DFT results

Compound, Space group, Case, Theory, Remark, Calculated bandgap energy [eV], observed
La4Pd3Li, Pmm2, on the lattice of La4Au3Li, HSE, -, 0.0, -
BeTiIrAl, F-43m, -, B1WC, -, 1.6, -
Ag2HgSiSeTe3, Cm, -, HSE, -, 0.9, -
C16H11ClO, P1, -, HSE06+D3(BJ), -, 3.0, -
RuCo4Al5, Cmmm, "-2.4% biaxial strain in the (001) plane, other dimensions held", r²SCAN, -, 0.0, -
ZrNbGa, I4/mmm, +3% uniaxial strain along [110], GGA-PBEsol, -, 0.0, -
Co5Al3, P3m1, on the lattice of Cu5Al3, HISS, -, 0.0, -
Cu4ZnCdSn2S8, C2, "+2% biaxial strain in the (001) plane, other dimensions held", HSE, -, 1.3, -
C8H10P2, P2_1/c, at 2 GPa, M06-SX, -, 4.5, -
TiNiSi4, F222, -, HSEsol+SOC, -, 0.0, -
SrAuIn, Pnma, -, WC, -, 0.0, -
Sr4CaZn, P4/mmm, -, r2SCAN+SOC, -, 0.0, -
TaTi2S2Se4, Cm, -0.5% biaxial strain in the (001) plane, HSEsol, -, 0.0, -
BaLaPt4, F-43m, -, HSE12, -, 0.0, -
MnS2, P6_3mc, -, rev-vdW-DF2, -, 0.0, MnS2 (Pa-3): band gap = 2.0 eV (approximate value quoted from Zhou et al.)
Fe2Rh8Zn2SnPb3, I4/mmm, -1.6% uniaxial strain along [001], PBEsol+DMFT, -, 0.0, -
MoCo2Ti, I-4m2, at 10 GPa, GGA-PBEsol, -, 0.0, -
C10H4O2Se4, P-1, -, HSE06+D3, -, 1.6, -
Zn5SeTe4, Cm, +1% uniaxial strain along [001], mBJ, -, 2.3, -
Ag2SnSiTe4, P1, +3% uniaxial strain along [010], r²SCAN, -, 0.3, -
NbPt, Pmma, +3.6% shear strain between [010] and [001], HSE, -, 0.0, "unstrained NbPt (phase not stated): band gap = 0 eV (a metal, no gap)"
TaReTe4, Pmma, -, optB88-vdW, -, 0.4, -
Y2ScAlO6, R-3, "+1.6% uniaxial strain along [0001], other dimensions held", PBE0, -, 7.1, -
AlInS2, R3m, on the lattice of ScInS2, HLE17, "doubtful: a control may not isolate what it is meant to, or may not be quite as described", 1.1, -
Ba3Ga3Si2SbO14, P321, -, WC, -, 3.6, -
Y6FeBi2, P-62m, on the lattice of Y6FeSb2, HSE, -, 0.0, -
Cd2SnGeP2Sb2, C2, on the lattice of Cd2SnGeP2As2, GGA-PBEsol, -, 0.2, -
PdTe, F-43m, -, HSEsol, -, 0.0, "PdTe (P63/mmc): band gap = 0 eV (a metal, no gap)"
MnFeCoPt, I-4m2, -, LDA, not the ground state, 0.0, -
Mg2AsN3, Cmce, -, DSH, -, 3.6, -
Ta2W3C2N3, Amm2, "-4.5% biaxial strain in the (010) plane, other dimensions held", optB88-vdW, -, 0.0, -
Fe3CuPtNi7, Pmmm, -, r²SCAN, -, 0.0, -